Relaxed structures from a DFT study of Se on O's site in MoO3 (Pnma)

They can include metastable forms and reference structures, such as a clean host or a free molecule. Learned potentials proposed many of the starting structures, and made any amorphous part.

A periodic cell (Mo32O95Se, charge +2), relaxed in r2SCAN+rVV10 with forces of up to 0.28 eV/Å left:
128
Lattice="0 7.3568 -7.8071 0 -7.3568 -7.8071 -13.7642 0 0" pbc="T T T"
Mo -5.4 0.918 -13.994
O -3.744 0.923 -13.8
O -5.947 -0.924 -13.689
O -1.286 -0.881 -13.715
O -7.7 0.918 -13.69
O -9.92 -0.767 -13.638
O -12.434 0.917 -13.494
Mo -8.268 -0.907 -13.385
Mo -1.484 -0.921 -11.98
Mo -1.485 2.763 -11.978
O -5.614 -2.753 -11.811
O -3.135 -0.924 -11.814
O -5.625 0.925 -11.81
O -3.135 2.765 -11.806
O -0.93 -2.763 -11.695
O -8.124 -0.924 -11.657
O -0.923 0.921 -11.678
O -8.116 2.761 -11.657
O -12.886 -0.896 -11.643
O -12.879 2.736 -11.647
O -10.69 -2.681 -11.537
O -10.702 0.915 -11.46
Mo -12.34 -2.736 -11.349
Mo -12.353 0.92 -11.275
Mo -5.378 -2.738 -10.089
Mo -5.388 0.92 -10.087
Mo -5.382 4.576 -10.09
O -3.721 -2.743 -9.917
O -3.731 0.918 -9.925
O -3.725 4.588 -9.919
O -9.878 -4.573 -9.784
O -5.925 -4.59 -9.79
O -1.304 -4.542 -9.798
O -7.728 -2.737 -9.795
O -5.931 -0.912 -9.788
O -1.257 -0.909 -9.792
O -7.789 0.919 -9.791
O -1.25 2.747 -9.792
O -5.932 2.751 -9.776
O -7.736 4.575 -9.795
O -12.581 -2.762 -9.623
O -9.965 -0.936 -9.583
O -9.967 2.77 -9.591
O -12.584 4.597 -9.624
Mo -8.198 -4.567 -9.546
Mo -8.303 -0.91 -9.473
O -12.579 0.921 -9.55
Mo -8.306 2.747 -9.473
Se -10.731 -6.436 -8.356
Mo -1.566 -4.52 -8.083
Mo -1.524 -0.885 -8.073
Mo -1.522 2.722 -8.073
Mo -1.567 6.359 -8.083
O -5.612 -6.444 -7.914
O -0.996 -6.437 -7.853
O -3.22 -4.574 -7.927
O -5.614 -2.753 -7.912
O -3.177 -0.867 -7.931
O -5.636 0.913 -7.909
O -3.176 2.7 -7.938
O -5.616 4.601 -7.913
O -3.221 6.413 -7.92
O -8.088 -4.636 -7.816
O -8.047 -0.921 -7.755
O -0.928 0.917 -7.752
O -8.056 2.76 -7.753
O -8.074 6.471 -7.815
O -13.079 -4.564 -7.715
O -1.022 -2.718 -7.739
O -12.841 -0.91 -7.739
O -12.853 2.749 -7.736
O -1.026 4.556 -7.739
O -13.077 6.401 -7.721
O -10.747 -2.912 -7.633
O -10.673 0.927 -7.607
O -10.749 4.734 -7.631
Mo -12.324 0.919 -7.475
Mo -12.392 -2.767 -7.435
Mo -12.395 4.602 -7.436
Mo -12.795 -6.44 -7.335
Mo -5.399 -2.755 -6.186
Mo -5.414 0.916 -6.184
Mo -5.399 4.591 -6.187
O -3.744 -2.749 -6.002
O -3.759 0.917 -6.007
O -3.744 4.58 -6.006
O -5.951 -4.596 -5.893
O -1.292 -4.634 -5.907
O -7.789 -2.783 -5.915
O -5.948 -0.926 -5.878
O -1.217 -0.874 -5.888
O -7.794 0.917 -5.89
O -1.224 2.712 -5.888
O -5.947 2.761 -5.889
O -7.782 4.619 -5.913
O -9.923 -4.756 -5.819
O -12.584 -2.735 -5.703
O -9.964 -0.956 -5.746
O -12.557 0.918 -5.69
O -9.96 2.794 -5.73
O -12.59 4.577 -5.704
Mo -8.269 -4.616 -5.577
Mo -8.3 -0.934 -5.607
Mo -8.295 2.767 -5.605
Mo -1.475 -0.903 -4.168
Mo -1.477 2.744 -4.166
O -5.619 -2.779 -4.005
O -3.13 -0.896 -4.047
O -5.616 0.923 -4.005
O -3.132 2.735 -4.042
O -0.928 -2.753 -3.887
O -8.032 -0.949 -3.891
O -10.588 0.916 -3.885
O -8.013 2.782 -3.891
O -12.811 -0.888 -3.778
O -0.894 0.921 -3.792
O -12.806 2.728 -3.781
O -10.687 -2.822 -3.724
Mo -12.23 0.92 -3.74
Mo -12.339 -2.78 -3.541
Mo -5.386 0.92 -2.284
O -3.729 0.915 -2.106
O -1.31 -0.974 -1.99
O -9.883 -0.932 -1.959
O -5.932 -0.929 -1.995
O -7.732 0.919 -2.025
O -12.095 0.921 -1.752
Mo -8.199 -0.95 -1.737

A periodic cell (Mo64O191Se, charge +4), relaxed in r2SCAN+rVV10:
256
Lattice="0 0 -15.6142 13.7642 0 -7.8071 0 -14.7136 -7.8071" pbc="T T T"
Mo 12.311 -11.953 -27.647
O 10.657 -11.965 -27.47
O 8.124 -13.795 -27.376
O 12.869 -13.795 -27.367
O 12.845 -10.131 -27.36
Mo 8.363 -13.796 -25.665
Mo 8.386 -10.043 -25.655
O 10.018 -13.796 -25.511
O 12.529 -11.968 -25.476
O 10.04 -10.071 -25.544
O 12.533 -8.3 -25.459
O 7.756 -11.923 -25.391
O 6.133 -13.795 -25.339
Mo 5.667 -11.918 -25.077
Mo 12.302 -11.962 -23.748
Mo 12.302 -8.303 -23.734
Mo 12.285 -4.653 -23.72
Se 3.636 -13.793 -23.64
O 10.643 -11.948 -23.585
O 10.645 -8.286 -23.571
O 10.63 -4.628 -23.561
O 8.169 -13.794 -23.498
O 8.116 -10.118 -23.511
O 8.074 -6.42 -23.495
O 12.835 -13.795 -23.43
O 5.9 -11.915 -23.386
O 12.843 -10.133 -23.426
O 12.838 -6.463 -23.42
O 12.813 -2.776 -23.408
Mo 0.977 -13.794 -23.189
Mo 8.368 -13.794 -21.761
Mo 8.339 -10.085 -21.771
Mo 8.305 -6.417 -21.769
Mo 8.289 -2.749 -21.764
O 10.021 -13.793 -21.577
O 3.92 -12.11 -21.589
O 12.5 -11.961 -21.551
O 9.991 -10.093 -21.607
O 9.959 -6.423 -21.609
O 12.539 -4.61 -21.559
O 9.944 -2.762 -21.59
O 12.511 -0.893 -21.592
O 1.315 -13.793 -21.517
O 6.101 -13.795 -21.463
O 7.799 -11.947 -21.456
O 5.978 -10.125 -21.452
O 7.781 -8.271 -21.472
O 12.533 -8.293 -21.55
O 5.924 -6.436 -21.457
O 7.753 -4.587 -21.453
O 1.234 -10.123 -21.425
O 3.766 -8.295 -21.334
Mo 5.545 -11.958 -21.131
Mo 5.418 -8.274 -21.146
Mo 12.285 -11.954 -19.83
Mo 12.307 -8.281 -19.826
Mo 12.318 -4.61 -19.831
Mo 12.311 -0.922 -19.841
O 10.651 -8.267 -19.662
O 10.662 -4.617 -19.667
O 10.657 -0.911 -19.663
O 8.125 -13.794 -19.593
O 0.894 -11.976 -19.555
O 10.629 -11.945 -19.648
O 8.089 -10.118 -19.603
O 8.072 -6.445 -19.584
O 8.094 -2.775 -19.558
O 12.846 -2.744 -19.553
O 12.812 -13.794 -19.499
O 12.828 -10.12 -19.503
O 0.913 -8.293 -19.524
O 12.855 -6.438 -19.518
O 3.083 -13.793 -19.409
O 5.547 -11.977 -19.415
O 3.098 -10.174 -19.409
O 5.626 -8.292 -19.423
O 3.096 -6.462 -19.375
O 5.637 -4.608 -19.403
Mo 1.432 -13.794 -19.181
Mo 1.442 -10.132 -19.217
Mo 1.44 -6.45 -19.204
Mo 8.315 -13.794 -17.862
Mo 8.305 -10.128 -17.874
Mo 8.311 -6.474 -17.861
Mo 8.386 -2.833 -17.848
O 9.967 -13.793 -17.66
O 9.959 -10.1 -17.709
O 9.965 -6.456 -17.709
O 12.534 -4.576 -17.652
O 10.04 -2.808 -17.737
O 12.529 -0.908 -17.669
O 7.762 -11.961 -17.567
O 12.467 -11.952 -17.594
O 5.935 -10.147 -17.551
O 7.759 -8.296 -17.555
O 12.524 -8.264 -17.633
O 5.834 -2.744 -17.57
O 7.756 -0.954 -17.583
O 1.243 -13.794 -17.465
O 5.948 -13.794 -17.536
O 1.231 -10.148 -17.495
O 1.221 -6.459 -17.479
O 5.927 -6.473 -17.538
O 7.772 -4.61 -17.547
O 1.152 -2.746 -17.467
O 3.75 -11.983 -17.367
O 3.742 -8.324 -17.411
O 3.735 -4.679 -17.402
Mo 5.39 -4.68 -17.256
Mo 5.664 -0.957 -17.269
Mo 5.403 -11.972 -17.195
Mo 5.394 -8.329 -17.231
O 3.85 -0.394 -17.045
Mo 12.177 -11.851 -15.888
Mo 12.286 -8.223 -15.913
Mo 12.303 -4.574 -15.927
Mo 12.302 -0.914 -15.941
O 10.523 -11.858 -15.764
O 10.631 -8.247 -15.755
O 10.645 -4.592 -15.764
O 10.643 -0.928 -15.778
O 8.048 -13.794 -15.684
O 8.07 -10.137 -15.679
O 8.073 -6.455 -15.688
O 8.116 -2.757 -15.704
O 12.802 -13.794 -15.621
O 0.891 -11.966 -15.601
O 12.815 -10.099 -15.6
O 0.904 -8.303 -15.612
O 12.839 -6.413 -15.613
O 0.915 -4.627 -15.618
O 12.844 -2.743 -15.619
O 5.899 -0.96 -15.578
O 0.977 -0.91 -15.626
O 5.63 -11.966 -15.471
O 3.092 -10.136 -15.457
O 5.612 -8.317 -15.505
O 5.645 -4.587 -15.541
O 3.109 -2.773 -15.529
O 3.084 -13.794 -15.418
O 3.107 -6.484 -15.45
Mo 1.425 -13.794 -15.281
Mo 1.437 -10.136 -15.287
Mo 1.449 -6.483 -15.301
Mo 1.454 -2.828 -15.337
Mo 8.291 -13.794 -13.966
Mo 8.289 -10.126 -13.956
Mo 8.304 -6.459 -13.963
Mo 8.34 -2.79 -13.965
O 9.952 -13.795 -13.83
O 12.512 -11.983 -13.785
O 9.944 -10.111 -13.783
O 12.537 -8.266 -13.751
O 9.958 -6.454 -13.804
O 9.992 -2.784 -13.802
O 3.92 -0.767 -13.775
O 7.782 -4.604 -13.665
O 12.534 -4.583 -13.743
O 12.5 -0.916 -13.743
O 1.174 -13.793 -13.554
O 5.92 -13.794 -13.6
O 7.751 -11.965 -13.613
O 1.225 -10.131 -13.559
O 5.927 -10.136 -13.594
O 7.752 -8.288 -13.646
O 1.213 -6.454 -13.58
O 5.923 -6.439 -13.65
O 1.235 -2.751 -13.618
O 5.98 -2.749 -13.645
O 7.802 -0.928 -13.649
O 3.732 -11.953 -13.515
O 3.745 -8.301 -13.474
O 3.766 -4.575 -13.526
Mo 5.379 -11.958 -13.317
Mo 5.4 -8.278 -13.325
Mo 5.418 -4.6 -13.338
Mo 5.546 -0.917 -13.322
Mo 12.317 -8.265 -12.023
Mo 12.307 -4.594 -12.019
Mo 12.284 -0.921 -12.023
O 10.661 -8.257 -11.858
O 10.651 -4.61 -11.857
O 8.094 -10.101 -11.751
O 8.074 -6.43 -11.777
O 8.089 -2.756 -11.796
O 10.629 -0.931 -11.841
O 0.867 -11.957 -11.694
O 0.923 -8.282 -11.69
O 12.855 -6.437 -11.71
O 0.914 -4.581 -11.716
O 12.828 -2.755 -11.696
O 0.895 -0.898 -11.749
O 3.052 -13.795 -11.579
O 5.637 -8.269 -11.596
O 3.096 -6.413 -11.569
O 5.627 -4.583 -11.615
O 3.098 -2.7 -11.6
O 5.551 -0.898 -11.606
O 5.515 -11.99 -11.549
O 3.088 -10.183 -11.476
Mo 1.394 -13.794 -11.432
Mo 1.423 -10.117 -11.385
Mo 1.44 -6.424 -11.397
Mo 1.442 -2.742 -11.409
Mo 8.312 -6.401 -10.053
Mo 8.306 -2.747 -10.068
O 9.966 -6.419 -9.9
O 9.96 -2.777 -9.903
O 5.838 -10.131 -9.763
O 12.522 -4.611 -9.826
O 7.763 -0.914 -9.76
O 12.468 -0.922 -9.787
O 1.173 -13.794 -9.678
O 1.153 -10.126 -9.661
O 7.774 -8.265 -9.74
O 1.222 -6.416 -9.671
O 5.928 -6.403 -9.731
O 7.76 -4.58 -9.747
O 1.23 -2.726 -9.687
O 5.936 -2.729 -9.743
O 3.736 -8.196 -9.594
O 3.742 -4.55 -9.604
O 3.751 -0.891 -9.559
Mo 5.391 -8.195 -9.449
Mo 5.395 -4.547 -9.425
Mo 5.404 -0.903 -9.387
O 3.851 -12.482 -9.236
Mo 12.176 -1.024 -8.082
O 10.521 -1.018 -7.96
O 8.07 -2.739 -7.873
O 0.975 -11.964 -7.821
O 0.917 -8.247 -7.809
O 0.904 -4.571 -7.805
O 0.891 -0.909 -7.792
O 3.11 -10.103 -7.721
O 5.646 -8.289 -7.733
O 5.612 -4.559 -7.698
O 5.63 -0.909 -7.663
O 3.108 -6.388 -7.642
O 3.092 -2.739 -7.649
Mo 1.454 -10.046 -7.53
Mo 1.45 -6.391 -7.493
Mo 1.437 -2.739 -7.48
O 1.213 -6.419 -5.772
O 1.225 -2.744 -5.751
O 5.927 -2.74 -5.787
O 7.75 -0.91 -5.807
O 3.746 -4.575 -5.667
O 3.732 -0.924 -5.708
Mo 5.401 -4.597 -5.518
Mo 5.379 -0.917 -5.51
O 0.923 -4.592 -3.881
O 0.866 -0.917 -3.888
O 3.087 -2.69 -3.668
O 5.517 -0.884 -3.743
Mo 1.423 -2.757 -3.577

A periodic cell (Mo32O95Se, charge +4), relaxed in r2SCAN+rVV10 with forces of up to 0.19 eV/Å left:
128
Lattice="0 7.3568 -7.8071 0 -7.3568 -7.8071 -13.7642 0 0" pbc="T T T"
O -11.802 0.879 -14.393
Mo -5.358 0.851 -13.955
O -1.314 -0.929 -13.763
O -3.702 0.931 -13.789
O -5.86 -0.954 -13.631
O -7.624 0.905 -13.614
O -9.888 -0.882 -13.541
Mo -8.241 -0.93 -13.325
Mo -1.506 -0.94 -12.02
Mo -1.503 2.765 -12.014
O -5.61 -2.772 -11.771
O -12.896 -0.873 -11.792
O -3.153 -0.925 -11.837
O -0.912 0.91 -11.765
O -5.619 0.954 -11.784
O -12.89 2.692 -11.789
O -3.151 2.756 -11.837
O -0.949 -2.769 -11.706
O -8.067 -0.945 -11.597
O -10.776 0.904 -11.594
O -8.099 2.81 -11.568
O -10.704 -2.695 -11.544
Mo -12.36 -2.723 -11.405
Mo -12.411 0.907 -11.3
Mo -5.365 -2.737 -10.051
Mo -5.396 0.926 -10.053
Mo -5.393 4.587 -10.058
O -3.71 -2.732 -9.898
O -3.742 0.928 -9.906
O -3.737 4.56 -9.918
O -9.883 -4.718 -9.838
Mo -8.21 -4.571 -9.775
O -1.365 -4.575 -9.774
O -5.937 -0.909 -9.756
O -1.275 -0.882 -9.828
O -1.265 2.706 -9.829
O -5.933 -4.585 -9.732
O -7.766 -2.755 -9.713
O -12.635 -2.686 -9.694
O -7.792 0.946 -9.747
O -5.971 2.76 -9.739
O -12.592 4.504 -9.69
O -7.793 4.591 -9.724
O -9.965 -0.888 -9.567
O -12.548 0.91 -9.577
O -9.956 2.746 -9.57
Mo -8.307 -0.883 -9.426
Mo -8.301 2.77 -9.396
Mo -1.648 -4.49 -8.064
Mo -1.554 -0.869 -8.108
Mo -1.553 2.699 -8.11
Mo -1.657 6.304 -8.068
O -3.207 -0.851 -7.961
O -3.206 2.679 -7.974
Mo -12.866 -6.467 -7.936
O -5.603 -6.448 -7.863
O -13.095 -4.564 -7.857
O -3.301 -4.534 -7.916
O -5.609 -2.733 -7.861
O -5.643 0.916 -7.866
O -5.602 4.577 -7.872
O -13.088 6.367 -7.876
O -3.31 6.361 -7.926
O -1.04 -6.453 -7.795
O -8.342 -4.663 -7.804
O -1.06 -2.704 -7.77
O -12.883 -0.9 -7.763
O -0.94 0.914 -7.767
O -12.872 2.729 -7.76
O -1.067 4.527 -7.771
O -10.81 -2.882 -7.692
O -8.057 -0.91 -7.708
O -8.073 2.758 -7.665
O -10.756 4.666 -7.663
O -7.971 6.446 -7.712
O -10.686 0.92 -7.585
Se -9.883 -5.562 -7.456
Mo -12.459 -2.757 -7.487
Mo -12.34 0.91 -7.498
Mo -12.404 4.574 -7.492
Mo -5.352 4.553 -6.151
Mo -5.373 -2.688 -6.142
Mo -5.381 0.932 -6.147
O -3.72 -2.709 -5.973
O -3.727 0.924 -6.003
O -3.697 4.518 -5.987
O -6.002 -4.592 -5.868
O -1.309 -4.605 -5.949
O -7.756 -2.766 -5.858
O -1.259 -0.88 -5.897
O -1.258 2.705 -5.899
O -7.756 4.594 -5.865
O -9.761 -4.961 -5.812
O -12.631 -2.754 -5.755
O -5.947 -0.903 -5.817
O -7.842 0.931 -5.831
O -5.94 2.746 -5.843
O -12.617 4.579 -5.764
O -9.978 -0.995 -5.734
O -12.602 0.909 -5.709
O -9.978 2.817 -5.693
Mo -8.319 2.773 -5.646
Mo -8.325 -0.918 -5.539
Mo -7.969 -4.586 -5.438
Mo -1.504 -0.908 -4.177
Mo -1.505 2.733 -4.179
O -5.646 -2.793 -3.981
O -3.158 -0.894 -4.038
O -5.608 0.933 -3.966
O -3.157 2.722 -4.038
O -0.945 -2.764 -3.894
O -10.628 0.877 -3.91
O -7.982 2.802 -3.873
O -10.696 -2.855 -3.774
O -12.82 -0.907 -3.787
O -8.115 -0.934 -3.817
Mo -12.273 0.905 -3.803
O -0.917 0.912 -3.806
O -12.808 2.721 -3.793
Mo -12.35 -2.814 -3.601
Mo -5.374 0.916 -2.244
O -3.719 0.922 -2.061
O -1.366 -0.961 -1.969
O -5.915 -0.932 -1.958
O -7.705 0.924 -1.966
O -12.203 0.914 -1.783
O -9.92 -0.809 -1.718
Mo -8.255 -0.914 -1.616

A periodic cell (Mo32O95Se, charge +4), relaxed in r2SCAN+rVV10 with forces of up to 0.34 eV/Å left:
128
Lattice="0 7.3568 -7.8071 0 -7.3568 -7.8071 -13.7642 0 0" pbc="T T T"
O -12.093 0.929 -14.022
Mo -5.39 0.85 -13.942
O -1.268 -0.916 -13.756
O -3.739 0.94 -13.76
O -5.894 -0.973 -13.616
O -9.931 -0.844 -13.555
O -7.659 0.873 -13.632
Mo -8.288 -0.925 -13.317
Mo -1.475 -0.928 -12.014
Mo -1.473 2.766 -12.008
O -12.861 -0.88 -11.756
O -3.127 -0.923 -11.845
O -5.647 0.929 -11.767
O -0.897 0.92 -11.757
O -12.868 2.717 -11.76
O -3.122 2.747 -11.829
O -5.64 -2.803 -11.739
O -0.934 -2.757 -11.7
O -8.117 -0.959 -11.59
O -8.17 2.759 -11.621
O -10.68 -2.774 -11.505
O -10.709 0.92 -11.526
Mo -12.344 -2.735 -11.39
Mo -12.361 0.916 -11.309
Mo -5.385 -2.735 -10.021
Mo -5.406 0.915 -10.041
Mo -5.385 4.546 -10.05
Mo -8.119 -4.617 -9.926
O -3.733 -2.745 -9.877
O -3.754 0.929 -9.898
O -3.733 4.524 -9.914
O -1.343 -4.576 -9.765
O -1.278 -0.868 -9.825
O -7.841 0.927 -9.762
O -1.248 2.728 -9.824
O -7.825 4.557 -9.757
O -9.837 -4.998 -9.653
O -6.017 -4.613 -9.709
O -7.805 -2.776 -9.702
O -12.633 -2.685 -9.684
O -5.957 -0.924 -9.74
O -5.992 2.733 -9.734
O -12.569 4.533 -9.675
O -12.553 0.929 -9.6
O -10.004 2.75 -9.612
O -9.994 -0.945 -9.537
Mo -8.353 2.746 -9.522
Mo -8.341 -0.922 -9.407
Mo -1.625 -4.484 -8.059
Mo -1.545 -0.851 -8.106
Mo -1.519 2.725 -8.105
Mo -1.604 6.332 -8.06
O -3.2 -0.843 -7.95
O -3.174 2.705 -7.957
O -5.605 -6.486 -7.856
O -13.055 -4.524 -7.854
O -3.279 -4.545 -7.914
O -5.642 -2.752 -7.859
O -5.622 4.546 -7.854
O -12.978 6.404 -7.865
O -3.259 6.358 -7.917
O -0.992 -6.43 -7.763
O -8.392 -4.638 -7.778
O -1.054 -2.693 -7.773
O -12.892 -0.884 -7.772
O -5.666 0.904 -7.848
O -0.936 0.931 -7.762
O -12.877 2.754 -7.756
O -1.012 4.561 -7.771
Mo -12.834 -6.424 -7.737
Se -9.973 -5.434 -7.737
O -10.819 -2.941 -7.684
O -8.076 -0.893 -7.689
O -8.103 2.742 -7.727
O -10.708 4.629 -7.667
O -8.008 6.373 -7.699
O -10.689 0.932 -7.584
Mo -12.475 -2.727 -7.469
Mo -12.363 4.582 -7.488
Mo -12.348 0.928 -7.432
Mo -5.412 -2.727 -6.133
Mo -5.398 0.912 -6.127
Mo -5.372 4.543 -6.131
O -3.762 -2.745 -5.963
O -3.747 0.919 -5.988
O -3.72 4.512 -5.967
O -9.824 -5.002 -5.883
O -6.053 -4.615 -5.894
O -1.286 -4.585 -5.945
O -1.263 -0.877 -5.9
O -1.252 2.729 -5.903
Mo -8.356 2.757 -5.853
O -7.802 -2.788 -5.848
O -5.972 -0.925 -5.805
O -7.87 0.933 -5.791
O -5.98 2.729 -5.823
O -10.004 2.809 -5.754
O -12.571 4.604 -5.761
O -7.8 4.56 -5.815
O -12.628 -2.728 -5.74
O -10 -1.003 -5.717
O -12.587 0.921 -5.695
Mo -8.1 -4.621 -5.525
Mo -8.352 -0.943 -5.525
Mo -1.477 -0.904 -4.178
Mo -1.472 2.742 -4.182
O -5.656 -2.826 -3.969
O -3.131 -0.898 -4.011
O -3.125 2.722 -4.015
O -0.93 -2.754 -3.884
O -10.646 0.91 -3.899
O -5.616 0.916 -3.937
O -8.116 2.771 -3.867
O -10.684 -2.826 -3.773
O -12.829 -0.898 -3.791
O -8.129 -0.944 -3.803
O -0.896 0.919 -3.813
O -12.841 2.737 -3.809
Mo -12.341 -2.792 -3.589
Mo -12.276 0.917 -3.624
Mo -5.376 0.861 -2.216
O -1.322 -0.928 -1.96
O -3.724 0.923 -2.038
O -5.901 -0.975 -1.944
O -7.658 0.873 -1.916
O -12.227 0.943 -1.76
O -9.935 -0.797 -1.72
Mo -8.278 -0.933 -1.607
